{"compound": "Hf2GeN", "space_group": "No. 194", "method": "GGA-PBEsol", "remark": "without LO-TO splitting", "highest zone-center phonon frequency [cm-1]": 548}
{"compound": "MnCr2CuN", "space_group": "P4/mmm", "method": "MACE-MPA-0 (machine-learned potential)", "remark": "without LO-TO splitting", "highest zone-center phonon frequency [cm-1]": 541}
{"compound": "Cu2InAlO4", "space_group": "No. 12", "method": "PET-OMAD-S (machine-learned potential)", "remark": "without LO-TO splitting", "highest zone-center phonon frequency [cm-1]": 696}
{"compound": "AlB2P3", "space_group": "No. 156", "method": "SevenNet-0 (machine-learned potential)", "remark": "without LO-TO splitting", "highest zone-center phonon frequency [cm-1]": 638}
{"compound": "chalcopyrite AgGaS2", "space_group": "No. 122", "system": "(001) biaxial strain, ε = -1.5%", "experimental value": "unstrained AgGaS2 (I-42d): highest zone-centre phonon = 368 cm⁻¹ (a transverse E mode)", "method": "r²SCAN", "remark": "without LO-TO splitting", "highest zone-center phonon frequency [cm-1]": 361}
{"compound": "CaAg2Se2", "space_group": "P-3m1", "method": "HSE", "remark": "without LO-TO splitting", "highest zone-center phonon frequency [cm-1]": 189}
{"compound": "Cu2SOH2", "space_group": "Pmn21", "method": "MACE-MPA-0+D3(BJ) (machine-learned potential)", "remark": "doubtful: it relaxed to a cell whose proportions differ from the given one's by over 8%; without LO-TO splitting", "highest zone-center phonon frequency [cm-1]": 3463}
{"compound": "ZrSi2", "space_group": "Cmcm", "system": "-1% biaxial strain in the (001) plane", "method": "HSE", "remark": "without LO-TO splitting", "highest zone-center phonon frequency [cm-1]": 454}
{"compound": "PdNi2Al", "space_group": "P4/mmm", "system": "-1.5% uniaxial strain along [001]", "method": "EAM (force field)", "remark": "without LO-TO splitting", "highest zone-center phonon frequency [cm-1]": 301}
{"compound": "KLiO", "space_group": "No. 216", "system": "fixed LiAgO cell", "method": "GGA-PBEsol", "remark": "without LO-TO splitting", "highest zone-center phonon frequency [cm-1]": 450}
{"compound": "In5N2P3", "space_group": "No. 160", "method": "PET-MAD-S 1.6+D3(BJ) (machine-learned potential)", "remark": "without LO-TO splitting", "highest zone-center phonon frequency [cm-1]": 548}
{"compound": "Ga2S2Te", "space_group": "Cc", "method": "HSE", "remark": "without LO-TO splitting", "highest zone-center phonon frequency [cm-1]": 392}
{"compound": "IrAl5", "space_group": "No. 47", "system": "(010) biaxial strain, ε = +2.4%", "method": "GGA-PBEsol", "remark": "without LO-TO splitting", "highest zone-center phonon frequency [cm-1]": 386}
{"compound": "Ni2CuAl", "space_group": "No. 47", "method": "GGA-PBEsol", "remark": "without LO-TO splitting", "highest zone-center phonon frequency [cm-1]": 336}
{"compound": "Sr2LaNbO6", "space_group": "No. 12", "system": "fixed Ba2LaNbO6 cell", "method": "r²SCAN", "remark": "without LO-TO splitting", "highest zone-center phonon frequency [cm-1]": 709}
{"compound": "TaNb2Rh3", "space_group": "No. 123", "method": "SevenNet-l3i5 (machine-learned potential)", "remark": "without LO-TO splitting", "highest zone-center phonon frequency [cm-1]": 173}
{"compound": "Ta6O", "space_group": "C2/m", "system": "at 20 GPa", "method": "r²SCAN", "remark": "without LO-TO splitting", "highest zone-center phonon frequency [cm-1]": 719}
{"compound": "AuAgBi4", "space_group": "No. 123", "method": "GGA-PBEsol", "remark": "without LO-TO splitting", "highest zone-center phonon frequency [cm-1]": 106}
{"compound": "Cu2RhAl3", "space_group": "No. 65", "method": "GGA-PBEsol", "remark": "without LO-TO splitting", "highest zone-center phonon frequency [cm-1]": 340}
{"compound": "Sr2Sc2O5", "space_group": "No. 123", "system": "fixed Ba2Sc2O5 cell", "method": "GGA-PBEsol", "remark": "without LO-TO splitting", "highest zone-center phonon frequency [cm-1]": 692}
{"compound": "Ta2AuMg", "space_group": "No. 123", "method": "HSEsol", "remark": "without LO-TO splitting", "highest zone-center phonon frequency [cm-1]": 292}
{"compound": "BaSr2CaSe4", "space_group": "No. 65", "system": "(010) biaxial strain, ε = +0.75%", "method": "GGA-PBEsol", "remark": "without LO-TO splitting", "highest zone-center phonon frequency [cm-1]": 191}
{"compound": "Ni4N", "space_group": "No. 221", "system": "(001) biaxial strain, ε = -1.6%", "method": "PET-OMat-S (machine-learned potential)", "remark": "without LO-TO splitting", "highest zone-center phonon frequency [cm-1]": 626}
{"compound": "Nb2ZnCl6", "space_group": "No. 12", "system": "fixed Nb2CdCl6 cell", "method": "r²SCAN+D3(BJ)", "remark": "without LO-TO splitting", "highest zone-center phonon frequency [cm-1]": 343}